CaGe2S4 (space group Pnma) / DFT-r2SCAN / gap slope with pressure -70.2 meV/GPa / theoretical gap slope with log volume 3.17 eV / theoretical least direct gap slope with log volume 2.53 eV / hydrostatic bulk modulus 45.2 GPa
PtRuZr₂Sb₂ (space group I4̄2d) / DFT-r2SCAN / gap slope with pressure 9.6 meV/GPa / theoretical gap slope with log volume -1.43 eV / theoretical least direct gap slope with log volume -1.09 eV / hydrostatic bulk modulus 149 GPa
C₅H₅NCl₂ (space group P2₁/m) / r2SCAN+rVV10 / gap slope with pressure 42.5 meV/GPa / theoretical gap slope with log volume -0.58 eV / theoretical least direct gap slope with log volume -0.65 eV / hydrostatic bulk modulus 13.6 GPa
PtCoY₂O₆ (space group P2₁/c) / r2SCAN+U / gap slope with pressure 8.4 meV/GPa / theoretical gap slope with log volume -1.53 eV / theoretical least direct gap slope with log volume -2.10 eV / log moment slope with log volume -0.01 / hydrostatic bulk modulus 182 GPa
SnCd₆O₈ (space group Fm3̄m) / DFT-r2SCAN / gap slope with pressure 19.9 meV/GPa / theoretical gap slope with log volume -2.61 eV / theoretical least direct gap slope with log volume -2.61 eV / hydrostatic bulk modulus 132 GPa
Al₂YBa₃O₈ (space group P2/c) / DFT-r2SCAN / gap slope with pressure 67.3 meV/GPa / theoretical gap slope with log volume -5.80 eV / theoretical least direct gap slope with log volume -5.67 eV / log moment slope with log volume 0.14 / hydrostatic bulk modulus 86.2 GPa
Sc₅RbTe₈ (space group C2/m) / r2SCAN+rVV10 / gap slope with pressure -86.7 meV/GPa / theoretical gap slope with log volume 2.97 eV / theoretical least direct gap slope with log volume 2.35 eV / hydrostatic bulk modulus 34.3 GPa
CaSrSi (space group P4/nmm) / DFT-r2SCAN / gap slope with pressure -40.2 meV/GPa / theoretical gap slope with log volume 1.39 eV / theoretical least direct gap slope with log volume 1.30 eV / hydrostatic bulk modulus 34.5 GPa
BaNiSe₂O₈ (space group R3̄) / r2SCAN+U / gap slope with pressure 3.5 meV/GPa / theoretical gap slope with log volume -0.18 eV / theoretical least direct gap slope with log volume -0.56 eV / log moment slope with log volume -0.01 / hydrostatic bulk modulus 52.6 GPa
Li2MgSiO4 (space group P21/c) / DFT-r2SCAN / gap slope with pressure 65.5 meV/GPa / theoretical gap slope with log volume -5.96 eV / theoretical least direct gap slope with log volume -5.96 eV / hydrostatic bulk modulus 91.0 GPa
C₁₁H₆O₄ (space group P1̄) / r2SCAN+rVV10 / gap slope with pressure -80.6 meV/GPa / theoretical gap slope with log volume 1.16 eV / theoretical least direct gap slope with log volume 0.82 eV / hydrostatic bulk modulus 14.5 GPa
WTiMgBa₃O₉ (space group P6₃mc) / DFT-r2SCAN / gap slope with pressure -4.0 meV/GPa / theoretical gap slope with log volume 0.48 eV / theoretical least direct gap slope with log volume 0.48 eV / hydrostatic bulk modulus 120 GPa
BiSrO₃ (space group C2/m) / DFT-r2SCAN / gap slope with pressure 7.2 meV/GPa / theoretical gap slope with log volume -0.86 eV / theoretical least direct gap slope with log volume -1.85 eV / hydrostatic bulk modulus 120 GPa
Mo₂NdRbO₈ (space group Pbcn) / DFT-r2SCAN (remark: 4f levels left out) / gap slope with pressure -13.8 meV/GPa / theoretical gap slope with log volume 0.38 eV / theoretical least direct gap slope with log volume 0.38 eV / hydrostatic bulk modulus 27.8 GPa
Mg6Ge2Si (space group Immm) / DFT-r2SCAN / gap slope with pressure -15.8 meV/GPa / theoretical gap slope with log volume 0.90 eV / theoretical least direct gap slope with log volume 0.84 eV / hydrostatic bulk modulus 56.6 GPa
AlInSr₂O₅ (space group Cmc2₁) / DFT-r2SCAN / gap slope with pressure 52.0 meV/GPa / theoretical gap slope with log volume -4.01 eV / theoretical least direct gap slope with log volume -4.01 eV / hydrostatic bulk modulus 77.1 GPa
Bi₂Sr₂O₅ (space group Pnma) / DFT-r2SCAN / gap slope with pressure -14.7 meV/GPa / theoretical gap slope with log volume 0.68 eV / theoretical least direct gap slope with log volume 0.44 eV / hydrostatic bulk modulus 46.4 GPa
lithium peroxide (space group P6̄m2) / DFT-r2SCAN / gap slope with pressure 5.2 meV/GPa / theoretical gap slope with log volume -0.42 eV / theoretical least direct gap slope with log volume -1.51 eV / hydrostatic bulk modulus 80.5 GPa; vs measured: Li2O2 (P63/mmc): bulk modulus 94.77 GPa (powder, synchrotron XRD in a diamond anvil cell to 57 GPa)
VLaSrO₄ (space group I4mm) / r2SCAN+U / gap slope with pressure -16.6 meV/GPa / theoretical gap slope with log volume 2.54 eV / theoretical least direct gap slope with log volume 2.53 eV / log moment slope with log volume 0.30 / hydrostatic bulk modulus 153 GPa
CuNH₃Cl (space group I2₁3) / r2SCAN+rVV10 / gap slope with pressure 38.5 meV/GPa / theoretical gap slope with log volume -0.95 eV / theoretical least direct gap slope with log volume -2.22 eV / hydrostatic bulk modulus 24.6 GPa
BeLuLa₃S₇ (space group P6₃) / DFT-r2SCAN / gap slope with pressure -80.1 meV/GPa / theoretical gap slope with log volume 4.26 eV / theoretical least direct gap slope with log volume 4.41 eV / hydrostatic bulk modulus 53.1 GPa
V₃FeZn₂O₈ (space group R3̄m) / r2SCAN+U / gap slope with pressure -10.5 meV/GPa / theoretical gap slope with log volume 1.97 eV / theoretical least direct gap slope with log volume 1.92 eV / log moment slope with log volume 0.22 / hydrostatic bulk modulus 187 GPa
HfMgSr₂S₅ (space group Cmc2₁) / DFT-r2SCAN / gap slope with pressure -84.4 meV/GPa / theoretical gap slope with log volume 3.32 eV / theoretical least direct gap slope with log volume 2.96 eV / hydrostatic bulk modulus 39.3 GPa
Cu3NbSeS3 (space group R3m) / DFT-r2SCAN / gap slope with pressure -6.5 meV/GPa / theoretical gap slope with log volume 0.27 eV / theoretical least direct gap slope with log volume 0.58 eV / hydrostatic bulk modulus 42.2 GPa
rock-salt radium oxide / DFT-r2SCAN / gap slope with pressure -48.8 meV/GPa / theoretical gap slope with log volume 3.30 eV / theoretical least direct gap slope with log volume 3.30 eV / hydrostatic bulk modulus 67.5 GPa
PbRb₂O₂ (space group P1̄) / r2SCAN+rVV10 / gap slope with pressure 5.2 meV/GPa / theoretical gap slope with log volume -0.12 eV / theoretical least direct gap slope with log volume -0.12 eV / hydrostatic bulk modulus 23.3 GPa
AgPS₃ (space group P4₂/mnm) / r2SCAN+rVV10 / gap slope with pressure -144 meV/GPa / theoretical gap slope with log volume 1.98 eV / theoretical least direct gap slope with log volume 0.89 eV / hydrostatic bulk modulus 13.7 GPa
Ti₂Cr₃La₃Ba₂O₁₅ (space group Cmmm) / r2SCAN+U / gap slope with pressure -9.6 meV/GPa / theoretical gap slope with log volume 1.83 eV / theoretical least direct gap slope with log volume 1.85 eV / log moment slope with log volume 0.22 / hydrostatic bulk modulus 191 GPa
double perovskite BiNdSr₂O₆ / DFT-r2SCAN (remark: 4f levels left out) / gap slope with pressure 43.7 meV/GPa / theoretical gap slope with log volume -5.35 eV / theoretical least direct gap slope with log volume -6.05 eV / hydrostatic bulk modulus 122 GPa
FeMgSi₂O₆ (space group C2/c) / r2SCAN+U / gap slope with pressure -7.3 meV/GPa / theoretical gap slope with log volume 0.88 eV / theoretical least direct gap slope with log volume 0.84 eV / log moment slope with log volume 0.01 / hydrostatic bulk modulus 120 GPa
BaNi3(CO3)4 (space group R32) / r2SCAN+U / gap slope with pressure 33.4 meV/GPa / theoretical gap slope with log volume -3.63 eV / theoretical least direct gap slope with log volume -3.77 eV / log moment slope with log volume 0.00 / hydrostatic bulk modulus 109 GPa
α-sodium aluminate / DFT-r2SCAN / gap slope with pressure 73.4 meV/GPa / theoretical gap slope with log volume -10.9 eV / theoretical least direct gap slope with log volume -10.3 eV / hydrostatic bulk modulus 148 GPa